Computed values

Within DFT-PBEsol, Ni3PtSi4 in Pmc21, no. 26 ((001) plane strained biaxially by +3%) is found to have a computed E_gap of 0.0 eV.

Within DFT (LDA), ordered WS1.75Se0.25 in P3m1, no. 156 (+5.4% [1-100]/[0001] shear strain) (remark: doubtful: the k-points may have missed a band edge, or a crossing of bands) is found to have a computed E_gap of 0.7 eV.

Within PET-OMAD-S (machine-learned potential), ordered Zr0.5Ti0.5N in P-6m2, no. 187 (initial structure: P3m1) is found to have a volume per atom of 11 Å3/atom.

Within DFT-PBE, ordered MgSe0.25Te0.75 in P3m1, no. 156 ((0001) plane strained biaxially by +1.5%) is found to have a computed smallest direct gap of 1.983 eV.

Ga3P2As in Cc, no. 9 was studied in DFT-PBEsol, where its calculated density equals 4.584 g/cm3, its mean nearest-neighbour distance equals 2.367 Å, its unit-cell parameter a equals 6.746 Å, its b-axis length equals 11.69 Å, its c-axis length equals 6.745 Å and its conventional-cell β equals 109.4 deg.

Within DFT-PBE, orthorhombic barium indate (-2.25% axial strain in the [100] direction) is found to have a computed smallest direct gap of 1.172 eV. Experimentally, Ba2In2O5 (Ima2) has an optical gap of 2.94 eV (at an unstated temperature, by diffuse reflectance spectroscopy, on a polycrystal).

ordered HgS0.5Se0.5 in P-4m2, no. 115 (constrained to the Cd2SSe lattice) was studied in DFT-PBEsol, where its K_0 equals 64 GPa.

Cd4SbB3O10 in Cm (-3% biaxial strain in the (010) plane, other dimensions held) was studied in HSE06@PBE, where its computed E_gap equals 2.8 eV.

Within SCAN, Ge7C in P3m1, no. 156 (remark: doubtful: it includes the strain energy of another functional's geometry) is found to have a formation energy of 0.4 eV atom⁻¹.

VHI in P63/mmc, no. 194 (at 2 GPa) was studied in AM05, where its density of states within about 0.2 eV of the Fermi energy equals 1.168 states/eV per atom, its electron spin polarization in an energy window around E_F equals 100 % and its maximum spin magnetic moment on a single atom equals 2.727 Bohr magnetons.

Al7Cu4CoIr4 in Cmm2, no. 35 (-2.25% biaxial strain parallel to (100), zero out-of-plane strain) was studied in DFT (LDA), where its mean nearest-neighbour distance equals 2.470 Å, its shortest bond length from Al to its first coordination sphere equals 2.453 Å and its maximum first-shell bond length around aluminum equals 3.094 Å.

Within DFT (LDA), GaInSeTe2 in R3m, no. 160 is found to have a density of states within about 0.2 eV of the Fermi energy of 0.449 states/eV per atom.